First-principles data

We ran PET-OMat-S (machine-learned potential) on Hf$_3$TiO$_8$ [Amm2] and found that its volume is 11 Å³ per atom.

When LaCu$_2$Si$_2$ [I4/mmm] is calculated with r2SCAN+D3(BJ), the density of states within about 0.2 eV of the Fermi level is 0.270 states/eV per atom.

We ran r2SCAN+D3(BJ) on MoTe$_4$Br [P$\bar{1}$] and found that its volume is 30 Å³ per atom.

We ran r2SCAN+D3(BJ) on In$_2$GaS$_4$ [P3m1] and found that its density of states within about 0.2 eV of the Fermi level is 0.413 states/eV per atom.

When SnSi$_5$ [P3m1] (under +1.2% shear between [0001] and [11$\bar{2}$0]) is calculated with r2SCAN (remark: without LO-TO splitting), the highest zone-center phonon is 494 cm⁻¹.

We ran TPSS on HfZr$_3$O$_8$ [Immm] and found that its hole mass (harmonic mean over directions) is 1.971 m_e.

We ran LDA on KTaO$_3$ [Pm$\bar{3}$m] (input structure in space group R3c) and found that its formation energy is -3.2 eV per atom. Experimentally, it has a formation enthalpy of -1408 kJ/mol, or -2.919 eV/atom (perovskite, powder, calorimetry).

When L12 TiPt$_3$ is calculated with r2SCAN (remark: doubtful), the density of states within about 0.2 eV of the Fermi level is 0.334 states/eV per atom.